DFT results

| Crystal | Space group | Case | Method | Remark | Result | experiment |
|---|---|---|---|---|---|---|
| alpha-TeVO4 | - | - | DFT (r2SCAN) | - | maximum local spin moment 0.820 Bohr magnetons | - |
| Ba2ZrMoO6 | I4/mmm | neutral O vacancy, 30-atom cell | DFT (r2SCAN) | - | DOS near EF (about ±0.4 eV) 0.230 states/eV per atom; degree of spin polarisation around EF 91.65 %; maximum local spin moment 1.470 Bohr magnetons | - |
| La8As3Se5 | R-3m | neutral vacancy on the La sublattice (V(La)) (next to 2 As and 4 Se), 32-atom cell, from the pure elements | optB88-vdW | doubtful: it includes the strain energy of another functional's geometry | E_f 2.85 eV | - |
| Zr3TiO8 | Cm | - | DFT-PBEsol | - | theoretical band gap 3.50 eV | - |
| Cd4ZnSe2Te3 | C2 | As dopant on a Te site (As(Te)) (site 3 of 3), 1 in 9 | PET-OMat-S+D3(BJ) (machine-learned potential) | - | substitutional energy 1.15 eV | - |
| Y4GaAsS2 | P2/m | neutral vacancy on the As sublattice (V(As)), 32-atom cell | DFT (r2SCAN) | - | mean radial displacement of the defect's first coordination shell (positive outward) 0.024 Å; largest host-atom relaxation distance 0.050 Å | - |
| Ni6Zn2N | Fm-3m | - | PET-OMat-S (machine-learned potential) | - | shear modulus (VRH average) 72.22 GPa; Young's modulus (Voigt–Reuss–Hill average) 190.5 GPa; elastic stiffness constant C11 249.9 GPa; elastic stiffness constant C12 138.4 GPa; elastic stiffness constant C44 85.89 GPa; VRH Poisson's ratio 0.319 | - |
| Zn4SSePo2 | I-42m | - | DFT-PBEsol | - | formation energy per atom -0.38 eV per atom | - |
| Mn2CoO6 | - | neutral O vacancy (next to 1 Co and 2 Mn) in a sheet, 27-atom cell | hybrid DFT (HSE06) | not the ground state; doubtful: the cell's symmetry or starting geometry may have kept it from a lower structure | thickness d from the bottommost to the topmost atom 1.971 Å; mean radial displacement of the defect's first coordination shell (positive outward) 0.124 Å; largest host-atom relaxation distance 0.174 Å | - |
| Ta2Co2Al (100) surface | P4/mbm | 6.8 Å film | DFT-PBEsol | - | DOS near EF (about ±0.2 eV) 0.825 states/eV per atom | - |
| FeCo2Pt (100) surface | I-4m2 | 5.4 Å film | DFT (r2SCAN) | - | net magnetization 1.88 Bohr magnetons per atom | - |
| CoCuSn6 | R-3 | - | PET-OMat-S (machine-learned potential) | without LO-TO splitting | ω_max(Γ) 236 cm-1 | - |
| RuCo2PtAl4 (11-20) surface | R-3m | 8.3 Å film | DFT-PBEsol | - | theoretical band gap 0.00 eV | - |
| Sc2In2Al3N7 | R-3m | P dopant on a N site (P(N)) (next to 3 Al and 3 Sc), 4.76% P | PBE0 | - | theoretical maximum gap around the Fermi energy 2.736 eV; theoretical gap between the highest occupied and lowest unoccupied levels 2.736 eV | - |
| La6In2N (111) surface | Fm-3m | 17.5 Å film | DFT-PBEsol | - | electron work function 3.08 eV | - |
| ordered Mg0.5Hg0.5Se | Pmn21 | - | DFT (r2SCAN) | - | volume per atom 27.8 Å3/atom | - |
| HfTiBi | Pnma | - | rev-vdW-DF2 | doubtful: it includes the strain energy of another functional's geometry | formation energy per atom -0.11 eV per atom | - |
| AlB2-type CrB2 | P6/mmm | Ti substituting for Cr, 1 in 8 | hybrid DFT (HSE06) | - | DOS near EF (about ±0.4 eV) 0.162 states/eV per atom; degree of spin polarisation around EF 22.98 %; net spin magnetization integrated over the cell 15.51 Bohr magnetons; maximum local spin moment 2.443 Bohr magnetons | - |
| Ti2InN | P63/mmc | - | DFT-PBEsol | - | DOS near EF (about ±0.4 eV) 0.523 states/eV per atom | - |
| ordered InTe0.5Se0.5 | P-6m2 | Zn dopant on an In site (Zn(In)) (next to 1 In and 3 Te), 1 in 16 | rev-vdW-DF2 | doubtful | net spin magnetization integrated over the cell 0.176 Bohr magnetons; maximum local spin moment 0.007 Bohr magnetons | - |
| Tl2ReCl2Br4 (001) surface | C2/m | 11.8 Å film | DFT-PBEsol | not the ground state | maximum local spin moment 1.840 Bohr magnetons | - |
| hexagonal LaBr3 | - | - | GW (G0W0@r²SCAN) | - | theoretical maximum gap around the Fermi energy 6.133 eV; theoretical gap between the highest occupied and lowest unoccupied levels 6.133 eV | optical gap 5.4 eV (10 K, synchrotron luminescence excitation spectra) |
| Ca6S5 (010) surface | C2/m | 11.9 Å film | DFT-PBEsol | - | CBM depth below vacuum 2.61 eV | - |
| Hf2Ti2Se5Te3 | Pm | 2D sheet, 1 layer | optPBE-vdW | - | electron work function 5.16 eV | - |
| SnGa2O4 | Ama2 | neutral vacancy on the Sn sublattice (V(Sn)), 42-atom cell | vdW-DF-C09 | doubtful | theoretical maximum gap around the Fermi energy 1.643 eV | - |
| TaRuO4 | I41md | - | r²SCAN+rVV10 | - | formation energy per atom -2.26 eV per atom | - |
| SrAlSi2 | P-3m1 | - | DFT (LDA) | - | DOS near EF (about ±0.4 eV) 0.214 states/eV per atom | - |
| Rb3AuI2 | I4/mmm | - | DFT (r2SCAN) | - | volume per atom 48.2 Å3/atom | - |
| YAuSi | P63mc | - | hybrid DFT (HSE06) | - | theoretical band gap 0.00 eV | - |
| L12 NbRu3 | Pm-3m | Cd dopant on a Nb site (Cd(Nb)), 1 in 8 | DFT-PBEsol | - | DOS near EF (about ±0.4 eV) 1.148 states/eV per atom | - |
| half-Heusler MnPtSn | F-43m | - | hybrid DFT (HSE06) | - | theoretical band gap 0.00 eV | - |
| Ag3MnP2O8 | P-1 | neutral P vacancy, 42-atom cell | DFT (r2SCAN) | doubtful | net spin magnetization integrated over the cell 7 Bohr magnetons; maximum local spin moment 3.235 Bohr magnetons | - |